DFT results

formula; space group; case; theory; result; measured
CuAu-ordered GaAlN2; -; (001)-plane biaxial strain: +1%; DFT (PBEsol); "elastic strain energy 1.760 meV atom⁻¹; mean in-plane stress σ∥ (positive = tensile) 2.535 GPa"; -
Ca2TiSiO6; P4/mmm; -1.5% uniaxial strain along [001]; DFT (PBE); "elastic strain energy 2.173 meV atom⁻¹; uniaxial stress σ (positive in tension) -4.243 GPa"; -
SiS2; P21/c, no. 14; (100)-plane biaxial strain: +0.5%; PBE+D3(BJ); "a-axis length 6.152 Å; b-axis length 7.749 Å; c-axis lattice parameter 5.854 Å; mass per unit volume 2.263 g/cc; average nearest-neighbor distance 2.139 Å; shortest S nearest-neighbour distance 2.137 Å"; unstrained SiS2 (orthorhombic, Ibam): density 2.02 g/cm³
antiperovskite PbCa3O; -; -; HSE06 hybrid DFT; theoretical smallest direct gap 0.442 eV; -
HfZrS2Se2; -; sheet, +1% biaxial strain in its plane; optB86b-vdW; VBM depth below vacuum 6.05 eV; -
Sn2Ga2Co3; Cm, no. 8; -; SevenNet-l3i5 (machine-learned potential); bulk modulus B 124 GPa; -
TaKO3; Pm-3m, no. 221; (001)-plane biaxial strain: -3%; GW (G0W0 from PBE); theoretical smallest direct gap 4.195 eV; unstrained TaKO3 (Pm-3m): smallest direct gap 4.15 eV (295 K, spectroscopic ellipsometry)
BiSi2NbO8; I-4m2, no. 119; -; DFT (PBEsol); theoretical VBM–CBM gap 1.00 eV; -
Tl2Ga2SeTe3; Fmm2; +0.75% uniaxial strain along [100]; HSE06@PBE; theoretical smallest direct gap 0.631 eV; -
ZrHfO4; P-4m2, no. 115; -; HSE06 hybrid DFT; theoretical smallest direct gap 6.040 eV; -
1T-TaSe2; -; -; r2SCAN+rVV10; bulk modulus B 43 GPa; TaSe2 (phase not stated): bulk modulus 44 GPa
Sc2Te2ClI; P3m1, no. 156; -; PET-OMAD-S+D3(BJ) (machine-learned potential); formation energy from the elements -1.48 eV per atom; -